## tetragonal Zn4HgS5 (No. 119)
DFT (LDA) results
bulk modulus: 83 GPa

## Sr2ZrTiO6 (Fm-3m)
TPSS results
calculated band gap: 2.59 eV

## monoclinic Li4AgAlSn2 (No. 12)
PET-OMAD-S (machine-learned potential) results
formation energy: -0.26 eV per atom

## monoclinic GaIn3O6 (No. 6), +3% axial strain in the [100] direction
DFT-PBEsol results
volume: 12.6 Å³ per atom

## tetragonal Ti7C3N4 (No. 107), pressurized to 4.5 GPa
GFN1-xTB (tight binding) results
volume: 9.3 Å³ per atom

## rhombohedral Ru4GeSi3 (No. 146), ε_biax = +3.6% in the (11-20) plane
DFT-r2SCAN results
energy relative to the unstrained cell: 40.76 meV/atom
mean in-plane stress, positive in tension: 12.82 GPa

## V3CrO6 (C2)
PBE+U results
formation energy: -2.48 eV per atom

## hexagonal Pd8In3Sn (No. 187)
DFT-r2SCAN results
calculated band gap: 0.00 eV

## trigonal Ge11Sn (No. 156)
GFN1-xTB (tight binding) results
volume: 24.9 Å³ per atom

## MgZnO2 (R3m), -1.6% biaxial strain in the (0001) plane
DFT-PBEsol results
strain normal to the (0001) plane: 1.210 %

## monoclinic In2GaSb2Bi (No. 8)
revPBE+D3(BJ) results
remark: doubtful: the pseudopotential, basis or grid may have caused an error
lowest optical phonon at the zone centre (negative if imaginary): 27.67 cm⁻¹

## monoclinic LaTaO4, +0.75% axial strain in the [100] direction
DFT-PBEsol results
longest distance from O to its first shell of neighbours: 2.035 Å
mean transverse strain: -0.148 %

## monoclinic ZrTi7N8 (No. 12)
GFN1-xTB (tight binding) results
bulk modulus: 230 GPa

## monoclinic GeSiN2O (No. 4), ε_biax = +2.4% in the (001) plane
DFT-PBE results
remark: doubtful
hole mass (harmonic mean over directions): 5.464 m_e

## alpha-Ge3N4, ε_biax = +3% in the (11-20) plane
CHGNet 0.3.0 (machine-learned potential) results
volume: 13.1 Å³ per atom

## rhombohedral SnSi7C8 (No. 160), ε_biax = -0.5% in the (0001) plane
PET-OMat-S+D3(BJ) (machine-learned potential) results
energy relative to the unstrained cell: 0.948 meV/atom
mean in-plane stress, positive in tension: -2.740 GPa

## CrMo3O12 (Pm), +1% uniaxial strain along [010]
rVV10 results
lattice constant a: 3.985 Å
lattice constant b: 3.685 Å
lattice constant c: 13.80 Å
density: 4.357 g/cm³
mean distance to the nearest neighbour: 1.750 Å
longest distance from O to its first shell of neighbours: 1.956 Å

## hexagonal CaCdGeP2 (No. 186), +2% axial strain in the [11-20] direction
DFT-HSE06 results
calculated band gap: 0.17 eV

## Zr2SiGe (Pmn21), -1% biaxial strain in the (001) plane
PET-OMat-S (machine-learned potential) results
volume: 18.1 Å³ per atom

## Al6TeSe3S2, sheet, using the Ga6TeSe3S2 cell parameters
BLYP+D3 results
calculated smallest direct gap: 2.130 eV

## orthorhombic DyMo2Co10 (No. 71)
DFT-PBE results
remark: 4f levels left out
calculated gap between filled and empty bands at the mesh's k-points, which can be wider than the band gap (0 if under 0.1 eV): 0.00 eV

## monoclinic TiRuNi2Si8 (No. 10)
DFT-r2SCAN results
density of states within about 0.4 eV of the Fermi level: 0.265 states/eV per atom

## cubic Na3SbO4 (No. 218)
r2SCAN+rVV10 results
volume: 14.6 Å³ per atom
expt.: Na3SbO4 (P2/c): volume 12.21 Å³/atom (diffraction)

## rocksalt CoH
MACE-MPA-0 (machine-learned potential) results
remark: without LO-TO splitting
highest zone-center phonon frequency: 669 cm⁻¹